DFT results

DFT-PBEsol gives the diruthenium phosphide(010) surface (space group Pnma) (t_film = 3.8 Å) a work function φ of 4.9 eV.
PBE+D3(BJ) predicts that a sheet of Sb4S3Te3 (space group Cm) (2 layers) has an EA of 4.6 eV.
PET-OMat-S (machine-learned potential) predicts that the (110) surface of L10 NiPt (space group P4/mmm) (5.7 Å film) has a surface formation energy of 2.2 J m-2.
DFT-PBE gives the niobium monoxide(110) surface (space group Pm-3m) (t_film = 4.0 Å) a work function φ of 3.1 eV.
DFT-PBEsol predicts that the (010) surface of Hf3Zr3SiC2N3 (space group Cm) (10.0 Å film) has a calculated bandgap of 0.0 eV.
DFT-PBEsol predicts that the TaMn2Al(110) surface (space group Fm-3m) (t_film = 4.2 Å) has a surface formation energy of 2.6 J m-2.
PBEsol+D3 predicts that the (10-11) surface of T2-MgAl2C2 (space group P-3m1) (5.2 Å film) has an EA of 2.3 eV.
DFT-PBEsol gives Ca2SnGe (space group Amm2) a N(E) within ~0.2 eV of E_F of 0.499 states/eV per atom and an average Fermi velocity of 4.051 10⁵ m/s.
HSE06@PBE gives CaZrS3 (space group Pnma) a calculated bandgap of 1.5 eV.
WC gives zinc-blende SiGe (space group F-43m) a V/N of 21 A^3/atom.
DFT-PBE predicts that the LaPt2GeSi(010) surface (space group Pmm2) (t_film = 6.5 Å) has a work function φ of 3.8 eV.
DFT-r2SCAN predicts that C substituting for N (site 2 of 2) in YSc2N3 (space group C2/c) (5.56% C) has a unit-cell edge length a of 5.702 Å, a cell parameter along the b axis of 9.903 Å, a unit-cell edge length c of 5.688 Å, an average nearest-neighbor distance at the 6-coordinate dopant site of 2.353 Å and a ΔV_atom/V_atom of 0.612 %.
LDA+SOC predicts that a sheet of PtS2 (space group P-3m1) (3 layers) has an EA of 5.1 eV.
r²SCAN+rVV10 gives a neutral S-on-Se antisite (next to 3 Ti) in TiMoS2Se2 (space group P3m1) (24-atom cell, from the pure elements) an E_form of -0.4 eV.
optB88-vdW predicts that Ge3SiO8 (space group P2/m) has a conduction-band effective mass of 0.26 m_e.
PBEsol+D3(BJ) gives the Cd3SeTe2(010) surface (space group Imm2) (t_film = 20.2 Å) (remark: doubtful: it includes the strain energy of another functional's geometry) a surface formation energy of 0.5 J m-2.
DFT-PBEsol gives RhCo4 (space group Immm) a V/N of 11 A^3/atom.
PBE+D3(BJ) gives a neutral beryllium vacancy (V_Be) (6-fold site) in Be3CS (space group P3m1) (biaxially strained by -1.2% in the (0001) plane (ordered-cell indices), supercell of 35 atoms, chemical potentials of the pure elements) an E_form of 2.1 eV.
rVV10 predicts that an atomically thin sheet of Fe2P2S3Se3 (space group Cm) (number of layers: 2) has an average nearest-neighbour interatomic distance of 2.207 Å, a vertical distance between the top and bottom atoms of 9.975 Å and a mean layer spacing of 6.546 Å.
r²SCAN+rVV10 predicts that the (11-20) surface of Y2C electride (space group R-3m) (7.1 Å film) has a work function φ of 2.9 eV. When Y2C (R-3m) is measured, the work function is 2.9 eV (polycrystal, photoelectron spectroscopy).
DFT-PBEsol gives the PtNi3(100) surface (space group C2/m) (t_film = 4.2 Å) (remark: doubtful: it includes the strain energy of another functional's geometry) a surface formation energy of 2.4 J m-2.
SevenNet-0 (machine-learned potential) gives YPaO4 (space group I41/amd) a V/N of 13 A^3/atom.
DFT-PBEsol predicts that the wurtzite magnesium selenide(10-10) surface (t_film = 14.6 Å) has a surface formation energy of 0.5 J m-2.
DFT-PBE predicts that Ga substituting for Si (site 6 of 9) in GeSi3 (space group Cm) (1 in 18) (remark: doubtful: it includes the strain energy of another functional's geometry) has a ΔE_sub of 0.4 eV.
DFT-r2SCAN gives CoAgAl2 (space group P4/mmm) a magnetization M of 0.2 μ_B/atom.
DFT-PBE predicts that the loellingite iron diarsenide(010) surface (t_film = 15.0 Å) (remark: doubtful) has an average nearest-neighbour interatomic distance of 2.340 Å, a vertical distance between the film's topmost and bottommost nuclei of 13.80 Å and a shortest interatomic distance of 2.250 Å.
DFT-PBEsol gives Pb2ZrTiO6 (space group P4mm) a V/N of 14 A^3/atom.
DFT-PBEsol gives the Ni2AlAs(010) surface (space group Pmc21) (t_film = 5.6 Å) a surface formation energy of 1.1 J m-2.
PBE0 predicts that GeSi2N4 (space group Pm) has a calculated largest gap near E_F of 6.105 eV and a calculated energy separation between the highest filled and lowest empty states of 6.105 eV.
WC gives the sodium bismuth sulfide(11-20) surface (space group R-3m) (t_film = 4.0 Å) (remark: doubtful: it includes the strain energy of another functional's geometry) a surface formation energy of 0.3 J m-2.
DFT (LDA) gives the cristobalite-type germania(001) surface (space group P41212) (t_film = 11.0 Å) a surface formation energy of 1.8 J m-2.
DFT-PBEsol predicts that TiMoC (space group I-4m2) has a N(E) within ~0.2 eV of E_F of 0.593 states/eV per atom.